Computed values

crystal; space group; experiment; functional; result
WAlO4; C2/m; -; DFT (PBEsol); "onset of the high-absorption region (α ≥ 10/μm) 3.169 eV; real part of the complex refractive index at 589 nm 2.828; Im(ñ) at 589 nm 0.022; real part of the complex refractive index at 193 nm 1.666"
YPdAl5; P4/mmm; -; DFT (PBEsol); compression modulus 96 GPa
MoTaSeTe3; P3m1; -; SOGGA; net magnetization 0.00 μB per atom
C5H8Cl8Nb2O5; P2_1/c; volume 15.98 Å³/atom (173 K, diffraction); r²SCAN+D3(BJ)-ATM; V/N 16.0 A^3/atom